[LDA] CrFe₃Ge₈ in C222: volume per atom = 13.5 Å³ per atom
[PBE] Sc₂H₃P₃O₉ in P6₃/m, +3.6% (0001) biaxial strain: lowest optical phonon frequency at Γ (imaginary shown as negative) = 78.99 1/cm
[PBE+D3(BJ)] Mo₂ReS₆ in Cm: a = 16.32 Å, b = 3.132 Å, length of lattice vector c = 6.250 Å, density ρ = 6.194 g/cc, average nearest-neighbor distance = 2.388 Å, β (conventional cell) = 106.8 deg
[r2SCAN] rock-salt InN in Fm-3m (remark: without LO-TO splitting): top zone-centre optical mode = 284 1/cm [experimental value: InN (F-43m): highest zone-centre phonon = 457 cm⁻¹ (film, Raman scattering)]
[PBE] tetragonal YOCl in P4/nmm, +1.12% shear strain between [001] and [100] (remark: without LO-TO splitting): top zone-centre optical mode = 504 1/cm
[HSE06@PBE] NaPO3 in R3m: calculated direct gap Eg,dir = 4.987 eV
[r2SCAN] PbCdTe₂ in I4/mcm, at 3 GPa: relative change in volume ΔV/V0 = -6.098 %
[PBEsol] MgZnBiI in P3m1 (remark: without LO-TO splitting): top zone-centre optical mode = 268 1/cm